At the PBEsol level, tetragonal WO3 in P4/ncc (8 GPa) shows an atomic volume of 12.5 Å^3/atom. In experiments on WO3 (P4/ncc) at ambient pressure, the volume is 13.74 Å³/atom (diffraction).